Experiment gives MgF2 (P42/mnm) a formation enthalpy of -263.5 kcal/mol (single crystal, 298 K).
Q: What does r²SCAN+rVV10 give for MgF2 (magnesium difluoride) (P2/m, no. 10)?
A: The energy of formation is -3.77 eV per atom.

Measurements on NiCaP2O7 (P-1) find a volume of 11.32 Å³/atom (diffraction).
Q: What does r²SCAN+U give for NiCaP2O7 (P21/c, no. 14)?
A: The volume is 11.9 Å³ per atom.

Task: estimate the r²SCAN+rVV10 result for CdHg2TeSeS (Cc, no. 9).
Answer: density 7.08 g/cm³, energy above competing phases 51 meV/atom and cohesive energy 2.18 eV/atom

Task: estimate the G0W0@r²SCAN, before the exciton result for AgTh2V3O12 (I41/amd).
Answer: calculated band gap by G0W0, before the exciton 3.32 eV